First-principles data

monoclinic Co3Si4 (space group C2/m, #12) by DFT-r2SCAN (remark: metallic, and in good metals electrons carry most of the heat) → Pugh ratio (K/G) 2.23, speed of longitudinal sound waves 7.05 km s⁻¹, shear wave velocity 3.74 km s⁻¹, Debye sound velocity vD 4.18 km s⁻¹, Debye characteristic temperature 538 K, amorphous limit of the lattice thermal conductivity 1.5 W/(m K)
rhombohedral In3GaO6 (space group R-3, #148) by DFT-r2SCAN → Pugh ratio (K/G) 2.48, speed of longitudinal sound waves 6.27 km s⁻¹, shear wave velocity 3.21 km s⁻¹, Debye sound velocity vD 3.60 km s⁻¹, Debye characteristic temperature 465 K, amorphous limit of the lattice thermal conductivity 1.3 W/(m K)
monoclinic NbMoS4 (space group Pm, #6) by r²SCAN+rVV10 → Pugh ratio (K/G) 1.49, speed of longitudinal sound waves 4.71 km s⁻¹, shear wave velocity 2.80 km s⁻¹, Debye sound velocity vD 3.10 km s⁻¹, Debye characteristic temperature 348 K, amorphous limit of the lattice thermal conductivity 0.82 W/(m K)
cubic Hf4Ru7As6 (space group Im-3m, #229) by DFT-r2SCAN (remark: metallic, and in good metals electrons carry most of the heat) → Pugh ratio (K/G) 2.33, speed of longitudinal sound waves 5.35 km s⁻¹, shear wave velocity 2.80 km s⁻¹, Debye sound velocity vD 3.13 km s⁻¹, Debye characteristic temperature 372 K, amorphous limit of the lattice thermal conductivity 0.97 W/(m K)
monoclinic PtN2Se2 (space group C2/m, #12) by r²SCAN+rVV10 → Pugh ratio (K/G) 1.65, speed of longitudinal sound waves 2.62 km s⁻¹, shear wave velocity 1.51 km s⁻¹, Debye sound velocity vD 1.68 km s⁻¹, Debye characteristic temperature 179 K, amorphous limit of the lattice thermal conductivity 0.40 W/(m K)
beta-arsenic telluride by r²SCAN+rVV10 → Pugh ratio (K/G) 1.49, speed of longitudinal sound waves 3.19 km s⁻¹, shear wave velocity 1.90 km s⁻¹, Debye sound velocity vD 2.10 km s⁻¹, Debye characteristic temperature 205 K, amorphous limit of the lattice thermal conductivity 0.42 W/(m K); vs observed: As2Te3 (C2/m): transverse speed of sound = 1 km/s (single crystal), Debye temperature = 179 K (polycrystal, calorimetric, low-temperature specific heat); As2Te3 (amorphous): longitudinal speed of sound = 1.6 km/s (295 K, stress wave across film thickness, picosecond pump-probe)
tetragonal Cu2FeInTe4 (space group I-4, #82) by r²SCAN+rVV10 → Pugh ratio (K/G) 2.94, speed of longitudinal sound waves 3.65 km s⁻¹, shear wave velocity 1.77 km s⁻¹, Debye sound velocity vD 1.98 km s⁻¹, Debye characteristic temperature 195 K, amorphous limit of the lattice thermal conductivity 0.43 W/(m K)
monoclinic MgSeO3·2H2O (space group P2_1/c, #14) by DFT-r2SCAN → Pugh ratio (K/G) 1.81, speed of longitudinal sound waves 5.43 km s⁻¹, shear wave velocity 3.06 km s⁻¹, Debye sound velocity vD 3.41 km s⁻¹, Debye characteristic temperature 476 K, amorphous limit of the lattice thermal conductivity 1.4 W/(m K)
LaInPO (space group R-3m) by DFT-r2SCAN → Pugh ratio (K/G) 1.81, speed of longitudinal sound waves 5.01 km s⁻¹, shear wave velocity 2.83 km s⁻¹, Debye sound velocity vD 3.14 km s⁻¹, Debye characteristic temperature 334 K, amorphous limit of the lattice thermal conductivity 0.75 W/(m K)
orthorhombic YPtSi2 (space group Immm, #71) by DFT-r2SCAN (remark: metallic, and in good metals electrons carry most of the heat) → Pugh ratio (K/G) 1.80, speed of longitudinal sound waves 5.55 km s⁻¹, shear wave velocity 3.14 km s⁻¹, Debye sound velocity vD 3.49 km s⁻¹, Debye characteristic temperature 397 K, amorphous limit of the lattice thermal conductivity 0.96 W/(m K)
tetragonal Sc2MnPtC (space group P4/mmm, #123) by DFT-r2SCAN (remark: metallic, and in good metals electrons carry most of the heat) → Pugh ratio (K/G) 1.62, speed of longitudinal sound waves 5.65 km s⁻¹, shear wave velocity 3.29 km s⁻¹, Debye sound velocity vD 3.65 km s⁻¹, Debye characteristic temperature 436 K, amorphous limit of the lattice thermal conductivity 1.1 W/(m K)
rhombohedral cesium germanium bromide by r²SCAN+rVV10 → Pugh ratio (K/G) 1.49, speed of longitudinal sound waves 2.55 km s⁻¹, shear wave velocity 1.52 km s⁻¹, Debye sound velocity vD 1.68 km s⁻¹, Debye characteristic temperature 153 K, amorphous limit of the lattice thermal conductivity 0.29 W/(m K)
Fe2Pt2Cu3 (space group C2/m) by DFT-r2SCAN (remark: metallic, and in good metals electrons carry most of the heat) → Pugh ratio (K/G) 3.29, speed of longitudinal sound waves 4.55 km s⁻¹, shear wave velocity 2.11 km s⁻¹, Debye sound velocity vD 2.38 km s⁻¹, Debye characteristic temperature 302 K, amorphous limit of the lattice thermal conductivity 0.89 W/(m K)
tetragonal Y2Pd4Ga3Ge (space group P-4m2, #115) by DFT-r2SCAN (remark: metallic, and in good metals electrons carry most of the heat) → Pugh ratio (K/G) 3.83, speed of longitudinal sound waves 4.45 km s⁻¹, shear wave velocity 1.96 km s⁻¹, Debye sound velocity vD 2.21 km s⁻¹, Debye characteristic temperature 250 K, amorphous limit of the lattice thermal conductivity 0.67 W/(m K)
orthorhombic WCo2Rh (space group Cmcm, #63) by DFT-r2SCAN (remark: metallic, and in good metals electrons carry most of the heat) → Pugh ratio (K/G) 2.04, speed of longitudinal sound waves 5.69 km s⁻¹, shear wave velocity 3.10 km s⁻¹, Debye sound velocity vD 3.46 km s⁻¹, Debye characteristic temperature 443 K, amorphous limit of the lattice thermal conductivity 1.2 W/(m K)
Nb3Cl8 (space group P-3m1) by r²SCAN+rVV10 → Pugh ratio (K/G) 1.73, speed of longitudinal sound waves 3.95 km s⁻¹, shear wave velocity 2.26 km s⁻¹, Debye sound velocity vD 2.51 km s⁻¹, Debye characteristic temperature 267 K, amorphous limit of the lattice thermal conductivity 0.60 W/(m K)
C9H6CrO3 (space group P21/m) by r²SCAN+rVV10 → Pugh ratio (K/G) 2.16, speed of longitudinal sound waves 3.41 km s⁻¹, shear wave velocity 1.83 km s⁻¹, Debye sound velocity vD 2.04 km s⁻¹, Debye characteristic temperature 277 K, amorphous limit of the lattice thermal conductivity 0.82 W/(m K)
trigonal NiHfTeO6 (space group P-31c, #163) by r²SCAN+U → Pugh ratio (K/G) 2.22, speed of longitudinal sound waves 5.58 km s⁻¹, shear wave velocity 2.96 km s⁻¹, Debye sound velocity vD 3.31 km s⁻¹, Debye characteristic temperature 435 K, amorphous limit of the lattice thermal conductivity 1.2 W/(m K)
monoclinic SrSiS3 (space group C2/m, #12) by DFT-r2SCAN → Pugh ratio (K/G) 2.03, speed of longitudinal sound waves 4.57 km s⁻¹, shear wave velocity 2.49 km s⁻¹, Debye sound velocity vD 2.78 km s⁻¹, Debye characteristic temperature 288 K, amorphous limit of the lattice thermal conductivity 0.64 W/(m K)
orthorhombic FePtO4 (space group Cmmm, #65) by r²SCAN+U (remark: metallic, and in good metals electrons carry most of the heat) → Pugh ratio (K/G) 2.39, speed of longitudinal sound waves 6.19 km s⁻¹, shear wave velocity 3.21 km s⁻¹, Debye sound velocity vD 3.59 km s⁻¹, Debye characteristic temperature 485 K, amorphous limit of the lattice thermal conductivity 1.4 W/(m K)
Ti4NbPd3 (space group P4/mmm) by DFT-r2SCAN (remark: metallic, and in good metals electrons carry most of the heat) → Pugh ratio (K/G) 3.82, speed of longitudinal sound waves 5.10 km s⁻¹, shear wave velocity 2.25 km s⁻¹, Debye sound velocity vD 2.54 km s⁻¹, Debye characteristic temperature 299 K, amorphous limit of the lattice thermal conductivity 0.84 W/(m K)
orthorhombic SrZnOSe (space group Pnma, #62) by DFT-r2SCAN → Pugh ratio (K/G) 2.12, speed of longitudinal sound waves 4.54 km s⁻¹, shear wave velocity 2.44 km s⁻¹, Debye sound velocity vD 2.72 km s⁻¹, Debye characteristic temperature 294 K, amorphous limit of the lattice thermal conductivity 0.69 W/(m K)
calcium metasilicate-walstromite by DFT-r2SCAN → Pugh ratio (K/G) 1.92, speed of longitudinal sound waves 6.75 km s⁻¹, shear wave velocity 3.74 km s⁻¹, Debye sound velocity vD 4.16 km s⁻¹, Debye characteristic temperature 534 K, amorphous limit of the lattice thermal conductivity 1.5 W/(m K); vs observed: longitudinal speed of sound = 7.48 km/s (wollastonite), transverse speed of sound = 4.26 km/s (wollastonite), Debye temperature = 594 K (wollastonite, from elastic constants)
cubic Hf3Al2N (space group P4_132, #213) by DFT-r2SCAN (remark: metallic, and in good metals electrons carry most of the heat) → Pugh ratio (K/G) 1.62, speed of longitudinal sound waves 5.29 km s⁻¹, shear wave velocity 3.08 km s⁻¹, Debye sound velocity vD 3.42 km s⁻¹, Debye characteristic temperature 403 K, amorphous limit of the lattice thermal conductivity 1.0 W/(m K)
monoclinic MnScF7 (space group P2_1, #4) by r²SCAN+U → Pugh ratio (K/G) 1.25, speed of longitudinal sound waves 5.40 km s⁻¹, shear wave velocity 3.36 km s⁻¹, Debye sound velocity vD 3.70 km s⁻¹, Debye characteristic temperature 482 K, amorphous limit of the lattice thermal conductivity 1.3 W/(m K)
triclinic CaLa2CrO6 (space group P-1, #2) by r²SCAN+U → Pugh ratio (K/G) 3.20, speed of longitudinal sound waves 5.90 km s⁻¹, shear wave velocity 2.77 km s⁻¹, Debye sound velocity vD 3.12 km s⁻¹, Debye characteristic temperature 394 K, amorphous limit of the lattice thermal conductivity 1.1 W/(m K)
tetragonal Y5BS4 (space group I4/m, #87) by DFT-r2SCAN (remark: metallic, and in good metals electrons carry most of the heat) → Pugh ratio (K/G) 1.44, speed of longitudinal sound waves 6.20 km s⁻¹, shear wave velocity 3.72 km s⁻¹, Debye sound velocity vD 4.11 km s⁻¹, Debye characteristic temperature 444 K, amorphous limit of the lattice thermal conductivity 1.0 W/(m K)
monoclinic BaCu2F6 (space group P2_1/m, #11) by DFT-r2SCAN → Pugh ratio (K/G) 2.41, speed of longitudinal sound waves 4.03 km s⁻¹, shear wave velocity 2.08 km s⁻¹, Debye sound velocity vD 2.33 km s⁻¹, Debye characteristic temperature 284 K, amorphous limit of the lattice thermal conductivity 0.76 W/(m K)
Ta5NbMo6 (space group Immm) by DFT-r2SCAN (remark: metallic, and in good metals electrons carry most of the heat) → Pugh ratio (K/G) 3.00, speed of longitudinal sound waves 5.13 km s⁻¹, shear wave velocity 2.46 km s⁻¹, Debye sound velocity vD 2.77 km s⁻¹, Debye characteristic temperature 323 K, amorphous limit of the lattice thermal conductivity 0.86 W/(m K)
monoclinic C12H20O4 (space group P2_1, #4) by r²SCAN+rVV10 → Pugh ratio (K/G) 1.64, speed of longitudinal sound waves 3.95 km s⁻¹, shear wave velocity 2.29 km s⁻¹, Debye sound velocity vD 2.54 km s⁻¹, Debye characteristic temperature 388 K, amorphous limit of the lattice thermal conductivity 1.2 W/(m K)
monoclinic Mg7Si8O22(O2) (space group C2/m, #12) by DFT-r2SCAN → Pugh ratio (K/G) 1.89, speed of longitudinal sound waves 7.43 km s⁻¹, shear wave velocity 4.14 km s⁻¹, Debye sound velocity vD 4.61 km s⁻¹, Debye characteristic temperature 606 K, amorphous limit of the lattice thermal conductivity 1.7 W/(m K)
La2Cr2Si2N (space group C2/m) by DFT-r2SCAN (remark: metallic, and in good metals electrons carry most of the heat) → Pugh ratio (K/G) 1.44, speed of longitudinal sound waves 5.65 km s⁻¹, shear wave velocity 3.39 km s⁻¹, Debye sound velocity vD 3.75 km s⁻¹, Debye characteristic temperature 421 K, amorphous limit of the lattice thermal conductivity 0.98 W/(m K)